* FeNi (space group P-6m2): LAK mean atomic volume 11.9 Å^3/atom [lab value: FeNi (P4/mmm): volume = 11.49 Å³/atom (diffraction)]
* In6BAs7 (space group R3m): GFN1-xTB (tight binding) (remark: without LO-TO splitting) highest phonon wavenumber at q = 0 (without LO–TO splitting) 574 cm^-1
* Sn3SiO8 (space group C2/m): GLLB-SC theoretical energy band gap 3.53 eV
* B2AlAs3 (space group Imm2): AM05 electron effective mass m* 0.34 m_e
* CrS2 (space group Pnnm): SevenNet-l3i5 (machine-learned potential) (remark: doubtful: it relaxed to a cell whose proportions differ from the given one's by over 8%) mean atomic volume 15.6 Å^3/atom
* NaMgAs (space group P4/nmm), +2.4% biaxial strain in the (001) plane, other dimensions held: GLLB-SC theoretical energy band gap 2.45 eV
* In2O (space group Pn-3m): HSE03 theoretical energy band gap 0.00 eV
* Si: DFT-LDA theoretical energy band gap 0.48 eV [lab value: band gap = 1.12 eV (adamantine, 300 K)]
* Ge2OF5 (space group C2/m): SevenNet-l3i5 (machine-learned potential) enthalpy of formation -2.18 eV per atom
* AlGa4In3As8 (space group Pm): GGA-PBE length of lattice vector a 5.893 Å, cell parameter along the b axis 4.177 Å, c-axis lattice parameter 16.80 Å, density ρ 5.017 g/cm³, nearest-neighbor distance averaged over all atoms 2.528 Å, conventional unit-cell parameter β 90.01 °
* Ti2MoC2Si (space group P-6m2): PET-OMat-S (machine-learned potential) wavenumber of the lowest-lying optical phonon at the Brillouin zone centre (negative if imaginary) 76.66 cm^-1
* hexagonal NbB2: PET-MAD-S 1.6 (machine-learned potential) C44 195.8 GPa, isotropic Poisson ratio (VRH) 0.180, longitudinal wave speed cL in a polycrystal 7.798 km s⁻¹, transverse sound velocity vt of the polycrystalline aggregate 4.873 km s⁻¹, Debye temperature from elastic constants 759.4 K [lab value: Debye temperature = 846 K (polycrystal, calorimetric, low-temperature specific heat)]
* Ni6PtCo3Fe2 (space group Pm), ε_biax = -2% in the (010) plane: SevenNet-0 (machine-learned potential) E_strain 5.054 meV atom⁻¹, average in-plane normal stress (+ tensile, − compressive) -3.716 GPa
* LuCsC2O6 (space group C2/c), +2% uniaxial strain parallel to [100]: HSE06@PBE theoretical smallest direct gap 6.728 eV
* MnCl2 (space group C2/m): GGA-PBEsol maximum local spin moment 4.444 μB
* VMoSe4 (space group P-6m2), ε_biax = -0.75% in the (0001) plane: rev-vdW-DF2 maximum local spin moment 0.745 μB, E_strain 1.472 meV atom⁻¹, average in-plane normal stress (+ tensile, − compressive) -1.532 GPa
* AlGaN2 (space group P3m1), P3m1 ordering, 50% unlike pairs: GGA-PBE mean atomic volume 11.2 Å^3/atom
* IrHfSi2 (space group Pmma): PET-OMat-S (machine-learned potential) Hill shear modulus 61.26 GPa, VRH-averaged elastic modulus E 162.2 GPa, isotropic Poisson ratio (VRH) 0.324, longitudinal wave speed cL in a polycrystal 4.609 km s⁻¹, transverse sound velocity vt of the polycrystalline aggregate 2.352 km s⁻¹, Debye temperature from elastic constants 311.3 K
* SnZr2SrBa2O9 (space group P3m1), ε_biax = -1% in the (0001) plane: GGA-PBE length of lattice vector a 5.877 Å, c-axis lattice parameter 7.315 Å, density ρ 6.127 g/cm³, nearest-neighbor distance averaged over all atoms 2.252 Å, minimum first-shell distance around Sr 2.901 Å, longest Sr bond length in the first coordination shell 2.991 Å
* Ni2Ti2HfSi3 (space group Pm): vdW-DF DOS within ~0.2 eV of EF 0.977 states/eV per atom
* MgCdC2S6 (space group R-3), ε_biax = +1% in the (0001) plane: PET-MAD-S 1.6 (machine-learned potential) E_strain 1.303 meV atom⁻¹, average in-plane normal stress (+ tensile, − compressive) 1.085 GPa
* Rh3CaSrO8 (space group R3m): MACE-MPA-0 (machine-learned potential) enthalpy of formation -1.62 eV per atom
* Ta2Fe4O9 (space group P-3c1), ε_biax = +0.75% in the (0001) plane: GGA-PBE mean atomic volume 11.3 Å^3/atom
* Pb4Pt4YLa (space group P4mm): PET-MAD-S 1.6 (machine-learned potential) wavenumber of the lowest-lying optical phonon at the Brillouin zone centre (negative if imaginary) -52.00 cm^-1
* Pb2KPCl2 (space group P-6m2), 4 GPa: PET-MAD-S 1.6 (machine-learned potential) wavenumber of the lowest-lying optical phonon at the Brillouin zone centre (negative if imaginary) 47.67 cm^-1
* LaGe2 (space group P-3m1): PET-OMat-S (machine-learned potential) enthalpy of formation -0.66 eV per atom
* Nb2TaHfC4 (space group P-6m2), uniaxial [0001] strain of -2.25%, laterally clamped: GGA-PBE theoretical energy band gap 0.00 eV
* Hf2SrCaO6 (space group Pmm2): MACE-MPA-0 (machine-learned potential) Hill shear modulus 57.51 GPa, VRH-averaged elastic modulus E 151.5 GPa, isotropic Poisson ratio (VRH) 0.317, longitudinal wave speed cL in a polycrystal 5.620 km s⁻¹, transverse sound velocity vt of the polycrystalline aggregate 2.909 km s⁻¹, Debye temperature from elastic constants 400.5 K
* BiSbSe2Te (space group R3m): PBEsol+D3(BJ) mean atomic volume 27.2 Å^3/atom
* SrAsFeMnO6 (space group R3): PBE+U magnetization M 0.20 Bohr magnetons per atom
* Ge3Si3N8 (space group Pm), -1% uniaxial strain along [001]: GGA-PBE mean atomic volume 11.6 Å^3/atom
* beta-Sn (space group I41/amd), -0.8% uniaxial strain along [110]: GFN1-xTB (tight binding) wavenumber of the lowest-lying optical phonon at the Brillouin zone centre (negative if imaginary) -54.54 cm^-1